First-principles data

Q: What does DFT (PBEsol) give for Na$_{2}$LaYSe$_{4}$ (P2/m)?
A: The hole mass (harmonic mean over directions) is 0.542 m_e, the shear modulus (Hill average) is 23.60 GPa, the Young's modulus (Hill average) is 58.83 GPa, the Poisson's ratio (Hill average) is 0.247 and the longitudinal speed of sound in a polycrystal is 3.885 km/s.

Task: estimate the SG4 result for Rb$_{2}$SrSn$_{2}$Se$_{4}$ (C2/m) (with the lattice vectors of Rb$_{2}$SrSn$_{2}$S$_{4}$).
Answer: mean electron mass 0.29 m_e

Task: estimate the PET-OMat-S (machine-learned potential) result for ordered In$_{0.6}$Al$_{0.4}$P (R3m) (remark: without LO-TO splitting).
Answer: top optical phonon 433 cm-1

Task: estimate the r2SCAN meta-GGA result for TiV4Mo (F-43m).
Answer: volume 14.4 Å³/atom

Task: estimate the HSEsol+SOC result for ScPtCuAl (F$\bar{4}$3m).
Answer: volume 15.1 Å³/atom

Task: estimate the TASK result for Ga$_{2}$B$_{6}$N$_{5}$P$_{3}$ (P3m1).
Answer: hole mass (harmonic mean over directions) 0.336 m_e

Q: What does rev-vdW-DF2 give for V3Te2Se4 (Cm) (+1% uniaxial strain along [010])?
A: The density of states within about 0.2 eV of the Fermi level is 0.544 states/eV per atom, the energy relative to the unstrained cell is 0.540 meV/atom and the uniaxial stress, positive in tension is 0.910 GPa.

Task: estimate the HSE06+BSE result for Al$_{3}$ScO$_{6}$ (R$\bar{3}$).
Answer: binding energy of the lowest direct exciton 1.039 eV, energy of the lowest bright exciton 5.237 eV and refractive index at 589 nm with excitons 1.941

Task: estimate the HSE06 hybrid DFT result for Cs$_{2}$SiH$_{6}$ (Fm$\bar{3}$m) (ε_[001] = +1%, uniaxial).
Answer: computed band gap 3.38 eV

Task: estimate the rVV10 result for C6H8N2O2 (P21/c) (-1.2% biaxial strain in the (001) plane).
Answer: volume 8.4 Å³/atom
Experiment gives unstrained C6H8N2O2 (P21/c) a volume of 9.13 Å³/atom (100 K, diffraction).

Q: What does HSE06 hybrid DFT give for CdSe (P42/mnm)?
A: The computed band gap is 1.67 eV.
In the lab, CdSe (hexagonal (α)) shows a band gap of 1.7 eV (direct).

Task: estimate the DFT (PBEsol) result for CsClF$_{2}$ (P6$_{3}$/mmc) (remark: without LO-TO splitting).
Answer: top optical phonon 573 cm-1

Task: estimate the MACE-MPA-0 (machine-learned potential) result for Al$_{3}$Mo$_{13}$ (Amm2).
Answer: bulk modulus 257 GPa

Task: estimate the DFT (PBEsol) result for MgZn$_{6}$Se$_{5}$Te$_{2}$ (R3m).
Answer: volume 24.5 Å³/atom

Task: estimate the HSE06 hybrid DFT result for zinc blende CdS (F$\bar{4}$3m) (ε_[110] = +1%, uniaxial).
Answer: mean electron mass 0.17 m_e
Measurements on unstrained CdS (phase not stated) find an electron mass of 0.21 m_e (weighted average over directions).

Q: What does DFT (PBEsol) give for ZrTaPd$_{8}$ (Cmmm)?
A: The energy of formation is -0.24 eV/atom.

Task: estimate the PET-MAD-S 1.6 (machine-learned potential) result for MnP-type ZrTe (Pnma) (+3% shear strain between [010] and [001]).
Answer: energy relative to the unstrained cell 2.669 meV/atom and shear stress 1.134 GPa

Task: estimate the HISS result for URhAl (P$\bar{6}$2m) (ε_[0001] = +2.25%, uniaxial).
Answer: net moment 0.74 μB/atom
Measurements on unstrained URhAl (P-62m) find a saturation moment per atom of 0.35 μB (single crystal, 2 K, SQUID magnetometry).

Q: What does r2SCAN meta-GGA give for NiGe$_{2}$ (Cmce) (biaxially strained by +2% in the (010) plane)?
A: The volume is 15.2 Å³/atom.

Task: estimate the OFR2 result for La$_{2}$Pd$_{2}$Tl (P4/mbm) (remark: doubtful: it includes the strain energy of another functional's geometry).
Answer: energy of formation -0.80 eV/atom

Task: estimate the SCAN+rVV10 result for PbGeBr$_{4}$ (C2).
Answer: computed smallest direct gap 2.659 eV

Task: estimate the DFT (PBEsol) result for Hf$_{3}$Co$_{2}$V$_{2}$Si$_{5}$ (Pmm2).
Answer: volume 16.0 Å³/atom

Task: estimate the DFT-LDA result for ZrTa2SnSe8 (P2/m).
Answer: computed band gap 0.00 eV

Task: estimate the r2SCAN meta-GGA result for ordered ZrTa$_{1.5}$Nb$_{0.5}$N (P4mm) (biaxially strained by -1.6% in the (001) plane).
Answer: lattice constant a 3.268 Å, lattice constant c 11.32 Å, density 11.62 g/cm³, mean distance to the nearest neighbour 2.316 Å, shortest distance from Nb to its first shell of neighbours 2.800 Å and longest distance from Nb to its first shell of neighbours 2.838 Å